{"compound": "ordered Sc0.25Al0.25In0.5N", "space_group": "P2/m", "system": "at a (001) biaxial strain of -1%, indices referred to the ordered structure's axes", "method": "GGA-PBE", "a-axis lattice constant [angstrom]": 5.469, "b [angstrom]": 3.170, "cell length c [angstrom]": 5.552}
{"compound": "alpha-tin monoxide", "space_group": "P4/nmm", "method": "r²SCAN+D3(BJ)", "a-axis lattice constant [angstrom]": 3.795, "cell length c [angstrom]": 4.784, "observed": "a = 3.77 Å (tetragonal)"}
{"compound": "Hf4C3N", "space_group": "Pm-3m", "system": "boron incorporated on the carbon sublattice, substituted fraction x = 1/12", "method": "GGA-PBE", "a-axis lattice constant [angstrom]": 4.629, "average distance from the impurity site to the 6 nearest atoms [angstrom]": 2.339, "ΔV/V (per-atom volumes) [%]": 0.656}
{"compound": "ordered Sn0.5Ge0.25Si0.25", "space_group": "R3m", "system": "antimony incorporated on the germanium sublattice, doped with 14.3% antimony", "method": "r²SCAN", "a-axis lattice constant [angstrom]": 4.337, "cell length c [angstrom]": 21.19, "average distance from the impurity site to the 4 nearest atoms [angstrom]": 2.792, "ΔV/V (per-atom volumes) [%]": 2.361}
{"compound": "CdHg6Se2Te5", "space_group": "R3m", "system": "antimony incorporated on the tellurium sublattice (site 5 of 5), doped with 20% antimony", "method": "GGA-PBE", "a-axis lattice constant [angstrom]": 4.587, "cell length c [angstrom]": 80.12, "average distance from the impurity site to the 4 nearest atoms [angstrom]": 2.837, "ΔV/V (per-atom volumes) [%]": -0.809}
{"compound": "A15 Cr3Ir", "system": "ruthenium incorporated on the iridium sublattice, doped with 12.5% ruthenium", "method": "r²SCAN", "a-axis lattice constant [angstrom]": 4.603, "average distance from the impurity site to the 12 nearest atoms [angstrom]": 2.558, "ΔV/V (per-atom volumes) [%]": -0.148}
{"compound": "ordered InP0.8Sb0.2", "space_group": "I-4m2", "method": "GGA-PBEsol", "a-axis lattice constant [angstrom]": 4.251, "cell length c [angstrom]": 29.97}
{"compound": "B3 aluminum phosphide", "system": "selenium incorporated on the phosphorus sublattice, substituted fraction x = 1/27", "method": "GGA-PBE", "a-axis lattice constant [angstrom]": 5.515, "average distance from the impurity site to the 4 nearest atoms [angstrom]": 2.541, "ΔV/V (per-atom volumes) [%]": 0.161}
{"compound": "MgAg2", "space_group": "Immm", "method": "DFT-LDA", "a-axis lattice constant [angstrom]": 3.041, "b [angstrom]": 3.756, "cell length c [angstrom]": 8.716, "calculated density [g/cc]": 8.008, "average nearest-neighbor distance [angstrom]": 2.817, "shortest nearest-neighbor distance [angstrom]": 2.817}
{"compound": "Ga4NP3", "space_group": "P-4m2", "method": "r²SCAN", "a-axis lattice constant [angstrom]": 3.704, "cell length c [angstrom]": 10.33}
{"compound": "ordered W0.5Mo0.5C", "space_group": "P-3m1", "system": "indium incorporated on the molybdenum sublattice, doped with 11.1% indium", "method": "DFT-LDA", "a-axis lattice constant [angstrom]": 2.898, "cell length c [angstrom]": 5.643, "average distance from the impurity site to the 6 nearest atoms [angstrom]": 2.302, "ΔV/V (per-atom volumes) [%]": 1.531}
{"compound": "iron(III) tantalate", "space_group": "C2/m", "method": "GGA-PBE", "a-axis lattice constant [angstrom]": 12.72, "b [angstrom]": 3.875, "cell length c [angstrom]": 6.727, "calculated density [g/cc]": 6.306, "average nearest-neighbor distance [angstrom]": 1.925, "β (conventional cell) [deg]": 107.2}
{"compound": "WSSe", "space_group": "P-3m1", "method": "PBE+D3(BJ)", "a-axis lattice constant [angstrom]": 3.214, "cell length c [angstrom]": 24.90, "calculated density [g/cc]": 8.792, "average nearest-neighbor distance [angstrom]": 2.452, "average layer-to-layer distance [angstrom]": 6.226}
{"compound": "BeZnSe2", "space_group": "P3m1", "method": "GGA-PBEsol", "a-axis lattice constant [angstrom]": 3.798, "cell length c [angstrom]": 6.290}
{"compound": "lithium zinc niobate", "space_group": "P4122", "system": "tantalum incorporated on the niobium sublattice, substituted fraction x = 1/4", "method": "GGA-PBEsol", "a-axis lattice constant [angstrom]": 6.066, "cell length c [angstrom]": 8.354, "average distance from the impurity site to the 6 nearest atoms [angstrom]": 2.002, "ΔV/V (per-atom volumes) [%]": 0.145}
{"compound": "ordered Ga0.5Al0.5N", "space_group": "P-4m2", "system": "oxygen incorporated on the nitrogen sublattice (next to 4 Al), doped with 6.25% oxygen", "method": "GGA-PBEsol", "a-axis lattice constant [angstrom]": 3.153, "cell length c [angstrom]": 8.850, "average distance from the impurity site to the 4 nearest atoms [angstrom]": 1.966, "ΔV/V (per-atom volumes) [%]": 0.728}
{"compound": "InLiO", "space_group": "Cmmm", "system": "magnesium incorporated on the indium sublattice, biaxially strained by -0.8% in the ordered crystal's own (110) plane, 1 out of 8", "method": "DFT-LDA", "a-axis lattice constant [angstrom]": 4.112, "b [angstrom]": 4.172, "cell length c [angstrom]": 4.388, "average distance from the impurity site to the 2 nearest atoms [angstrom]": 1.910, "ΔV/V (per-atom volumes) [%]": -0.552}
{"compound": "ordered In0.4Ga0.6As", "space_group": "Cm", "system": "cadmium incorporated on the indium sublattice (site 2 of 2), substituted fraction x = 1/6", "method": "r²SCAN", "a-axis lattice constant [angstrom]": 7.134, "b [angstrom]": 4.124, "cell length c [angstrom]": 17.11, "average distance from the impurity site to the 4 nearest atoms [angstrom]": 2.590, "ΔV/V (per-atom volumes) [%]": -0.398}
{"compound": "orthorhombic LaInO3", "space_group": "Pnma", "method": "GGA-PBEsol", "a-axis lattice constant [angstrom]": 5.937, "b [angstrom]": 8.206, "cell length c [angstrom]": 5.696, "calculated density [g/cc]": 7.221, "average nearest-neighbor distance [angstrom]": 2.201, "shortest nearest-neighbor distance [angstrom]": 2.156, "observed": "a = 5.92, b = 8.2, c = 5.71 Å (polycrystal, 95% dense, powder X-ray diffraction, on the paper's own axes)"}
{"compound": "ZrTiTaN3", "space_group": "P3m1", "system": "vanadium incorporated on the tantalum sublattice, substituted fraction x = 1/4", "method": "GGA-PBEsol", "a-axis lattice constant [angstrom]": 3.079, "cell length c [angstrom]": 7.569, "average distance from the impurity site to the 6 nearest atoms [angstrom]": 2.146, "ΔV/V (per-atom volumes) [%]": -1.344}
{"compound": "ordered PbSn2S1.5Se1.5", "space_group": "Pm", "method": "GGA-PBE", "a-axis lattice constant [angstrom]": 7.363, "b [angstrom]": 4.246, "cell length c [angstrom]": 10.51, "β (conventional cell) [deg]": 90.09}
{"compound": "TaSnSe4", "space_group": "P-3m1", "system": "Nb substituting for Ta, 25% Nb", "method": "PBE+D3(BJ)", "a-axis lattice constant [angstrom]": 3.583, "cell length c [angstrom]": 24.55, "average distance from the impurity site to the 6 nearest atoms [angstrom]": 2.626, "ΔV/V (per-atom volumes) [%]": 0.140}
{"compound": "In3NPAs", "space_group": "P3m1", "system": "carbon incorporated on the phosphorus sublattice, substituted fraction x = 1/4", "method": "GGA-PBEsol", "a-axis lattice constant [angstrom]": 3.919, "cell length c [angstrom]": 9.847, "average distance from the impurity site to the 4 nearest atoms [angstrom]": 2.174, "ΔV/V (per-atom volumes) [%]": -4.029}
{"compound": "NbTi3Si2Ge2", "space_group": "Pmmm", "system": "antimony incorporated on the silicon sublattice, doped with 25% antimony", "method": "GGA-PBEsol", "a-axis lattice constant [angstrom]": 3.634, "b [angstrom]": 4.627, "cell length c [angstrom]": 7.539, "average distance from the impurity site to the 12 nearest atoms [angstrom]": 2.895, "ΔV/V (per-atom volumes) [%]": 4.341}
{"compound": "ordered Ba0.5Sr0.5CaNCl", "space_group": "R3m", "method": "GGA-PBE", "a-axis lattice constant [angstrom]": 3.822, "cell length c [angstrom]": 42.36}
{"compound": "InAlPAs", "space_group": "R3m", "system": "Pb substituting for Al, 1 in 7", "method": "r²SCAN", "a-axis lattice constant [angstrom]": 4.145, "cell length c [angstrom]": 20.13, "average distance from the impurity site to the 4 nearest atoms [angstrom]": 2.771, "ΔV/V (per-atom volumes) [%]": 3.029}
{"compound": "ZrNbCN", "space_group": "P4/mmm", "system": "vanadium incorporated on the zirconium sublattice, doped with 25% vanadium", "method": "GGA-PBE", "a-axis lattice constant [angstrom]": 3.181, "cell length c [angstrom]": 4.476, "average distance from the impurity site to the 6 nearest atoms [angstrom]": 2.181, "ΔV/V (per-atom volumes) [%]": -3.999}
{"compound": "MnNi3Al2", "space_group": "P4/mmm", "method": "r²SCAN", "a-axis lattice constant [angstrom]": 2.885, "cell length c [angstrom]": 8.607}
{"compound": "Hg2SeTe", "space_group": "P3m1", "method": "GGA-PBE", "a-axis lattice constant [angstrom]": 4.569, "cell length c [angstrom]": 7.493}
{"compound": "ordered Sn0.25Ge0.625Si0.125", "space_group": "R3m", "system": "bismuth incorporated on the tin sublattice (next to 4 Ge), doped with 25% bismuth", "method": "r²SCAN", "a-axis lattice constant [angstrom]": 4.162, "cell length c [angstrom]": 41.87, "average distance from the impurity site to the 4 nearest atoms [angstrom]": 2.810, "ΔV/V (per-atom volumes) [%]": 2.976}
{"compound": "delafossite CuScO2", "space_group": "R-3m", "method": "GGA-PBEsol", "a-axis lattice constant [angstrom]": 3.201, "cell length c [angstrom]": 16.96, "observed": "a = 3.223, c = 17.071 Å (3-layer polytype, powder X-ray diffraction)"}
{"compound": "alpha-gallium oxide", "method": "GGA-PBE", "a-axis lattice constant [angstrom]": 5.066, "cell length c [angstrom]": 13.64, "calculated density [g/cc]": 6.159, "average nearest-neighbor distance [angstrom]": 1.955, "shortest nearest-neighbor distance [angstrom]": 1.955, "observed": "a = 4.979, c = 13.429 Å (α (corundum type), 297 K, X-ray diffraction), density = 6.4762 g/cm³ (α (corundum type), 297 K, X-ray density)"}